{"formula": "BiGa2InO6", "sg": "R-3", "case": "R-3 order with 100% unlike pairs", "xc": "DFT-r2SCAN", "remark": "doubtful: it includes the strain energy of another functional's geometry", "ΔH_f [eV atom⁻¹]": -1.75}
{"formula": "CuI2P2Ru2", "sg": "F-43m", "xc": "MACE-MPA-0 (machine-learned potential)", "average volume per atom [Å3/atom]": 22.0}
{"formula": "MgO6Zn5", "sg": "Cm", "case": "-2.4% biaxial strain in the (001) plane", "xc": "DFT-PBE", "lattice constant a [angstrom]": 16.65, "cell length b [angstrom]": 3.215, "c-axis lattice parameter [angstrom]": 5.397, "mass density [g/cm^3]": 5.140, "mean NN distance [angstrom]": 1.979, "shortest Zn nearest-neighbour distance [angstrom]": 1.982}
{"formula": "GeSiO4", "sg": "Cmmm", "case": "-0.5% biaxial strain in the (100) plane", "xc": "PET-OMAD-S (machine-learned potential)", "E_strain [meV per atom]": 0.892, "average in-plane normal stress (+ tensile, − compressive) [GPa]": -3.416}
{"formula": "Al3In2N7Sc2", "sg": "Cm", "xc": "DFT-PBEsol", "lattice constant a [angstrom]": 9.669, "cell length b [angstrom]": 4.430, "c-axis lattice parameter [angstrom]": 6.928, "mass density [g/cm^3]": 5.650, "mean NN distance [angstrom]": 2.064, "conventional-cell β [degrees]": 99.09}
{"formula": "CoAgCu2", "sg": "C2/m", "case": "+1% biaxial strain in the (001) plane", "xc": "DFT-PBE", "distance from Co to its farthest first-shell neighbor [angstrom]": 2.695, "out-of-plane strain normal to (001) [%]": -1.327}
{"formula": "AlGaInSb3", "sg": "P3m1", "case": "+1.5% uniaxial strain along [1-100]", "xc": "DFT-r2SCAN", "E_strain [meV per atom]": 1.639, "σ (uniaxial, tension positive) [GPa]": 1.125}
{"formula": "TaCo2As12", "sg": "C2/c", "xc": "DFT-PBE", "ΔH_f [eV atom⁻¹]": -0.17}
{"formula": "Cd3In", "sg": "Immm", "case": "-1.6% uniaxial strain along [100]", "xc": "DFT-r2SCAN", "electronic density of states near the Fermi level (within about 0.2 eV) [states/eV per atom]": 0.297, "mean Fermi velocity ⟨v_F⟩ [10⁵ m/s]": 12.98}
{"formula": "CSi", "sg": "P3m1", "xc": "PET-OMAD-S (machine-learned potential)", "wavenumber of the lowest-lying optical phonon at the Brillouin zone centre (negative if imaginary) [1/cm]": 157.8}
{"formula": "Pb3Se2Te", "sg": "C2/c", "xc": "DFT-PBE", "mass density [g/cm^3]": 7.930, "mean NN distance [angstrom]": 3.111, "lattice constant a [angstrom]": 7.740, "cell length b [angstrom]": 13.45, "c-axis lattice parameter [angstrom]": 7.745, "conventional-cell β [degrees]": 109.5}
{"formula": "AgAu3O2", "sg": "R-3m", "case": "+1.5% biaxial strain in the (0001) plane", "xc": "DFT-PBEsol", "lattice constant a [angstrom]": 6.086, "c-axis lattice parameter [angstrom]": 9.742, "mass density [g/cm^3]": 11.65, "mean NN distance [angstrom]": 2.059, "shortest Ag nearest-neighbour distance [angstrom]": 2.250, "distance from Ag to its farthest first-shell neighbor [angstrom]": 2.250}
{"formula": "Mg4SiGe", "sg": "R-3m", "case": "+1.6% biaxial strain in the (0001) plane", "xc": "PET-MAD-S 1.6 (machine-learned potential)", "E_strain [meV per atom]": 4.397, "average in-plane normal stress (+ tensile, − compressive) [GPa]": 1.995}
{"formula": "KLaZr2O6", "sg": "Imm2", "xc": "vdW-DF-C09", "remark": "doubtful", "orientationally averaged effective hole mass (harmonic average) [mₑ]": 4.517}
{"formula": "AlO2Tl", "sg": "Fd-3m", "xc": "DFT-PBE", "calculated direct gap E_g,dir [eV]": 2.422}
{"formula": "Cu2ScAlO4", "sg": "P-3m1", "xc": "DFT-r2SCAN", "compression modulus [GPa]": 164}
{"formula": "SnSi2O6", "sg": "C222", "case": "+0.8% biaxial strain in the (001) plane", "xc": "MACE-MPA-0 (machine-learned potential)", "average volume per atom [Å3/atom]": 16.6}
{"formula": "In3GaO6", "sg": "R3", "case": "-1.6% biaxial strain in the (10-10) plane", "xc": "DFT-PBEsol", "remark": "doubtful", "orientationally averaged effective hole mass (harmonic average) [mₑ]": 2.634}
{"formula": "BiIn2GaO6", "sg": "R3", "xc": "DFT-PBE", "orientationally averaged effective hole mass (harmonic average) [mₑ]": 2.135, "VRH shear modulus G [GPa]": 50.24, "VRH Young's modulus [GPa]": 133.5, "elastic constant C11 [GPa]": 233.0, "elastic constant C12 [GPa]": 125.8}
{"formula": "CdCl2-type Cl2Ni", "sg": "R-3m", "case": "+2% biaxial strain in the (0001) plane, other dimensions held", "xc": "LDA (VWN)", "calculated band gap [eV]": 0.62, "expt.": "unstrained Cl2Ni (R-3m): band gap 4.7 eV"}
{"formula": "Sb", "sg": "P63/mmc", "xc": "PBE+D3(BJ)", "remark": "doubtful", "electronic density of states near the Fermi level (within about 0.4 eV) [states/eV per atom]": 0.455}
{"formula": "MgO3Zn2", "sg": "P3m1", "case": "-3% uniaxial strain along [1-100], other dimensions held", "xc": "rigid-ion Morse (force field)", "E_strain [meV per atom]": 6.687, "σ (uniaxial, tension positive) [GPa]": -6.128}
{"formula": "monoclinic HfO2", "xc": "DFT-PBE", "ΔE vs. fluorite phase [meV per atom]": -89.82}
{"formula": "Hg3SeTe2", "sg": "Imm2", "xc": "PET-OMat-S (machine-learned potential)", "compression modulus [GPa]": 37}
{"formula": "ordered W0.5Mo0.5SSe", "sg": "P3m1", "case": "-2% uniaxial strain along [11-20]", "xc": "PBE+D3(BJ)", "effective mass of electrons [mₑ]": 0.66}
{"formula": "CsLiOS", "sg": "P3m1", "xc": "LAK", "ΔH_f [eV atom⁻¹]": -1.10}
{"formula": "Ge5SiN8", "sg": "I-4", "case": "+2% biaxial strain in the (001) plane, other dimensions held", "xc": "LAK", "effective mass of electrons [mₑ]": 0.26}
{"formula": "Al3Co2Ni", "sg": "P-3m1", "xc": "DFT-PBE", "ΔH_f [eV atom⁻¹]": -0.60}
{"formula": "I4Sn", "sg": "P-43m", "xc": "DFT-HSE06", "calculated direct gap E_g,dir [eV]": 1.862, "expt.": "I4Sn (Pa-3): optical gap 2.6 eV (film, UV-vis absorption)"}
{"formula": "B7GaN8", "sg": "Imm2", "case": "at 1 GPa", "xc": "rev-vdW-DF2", "effective mass of electrons [mₑ]": 0.54}
{"formula": "W2MoReTe8", "sg": "Pm", "xc": "optB88-vdW", "electronic density of states near the Fermi level (within about 0.4 eV) [states/eV per atom]": 0.396}
{"formula": "Be4PdZn", "sg": "F-43m", "case": "on the lattice of Be4CuZn", "xc": "PW91", "calculated band gap [eV]": 0.00}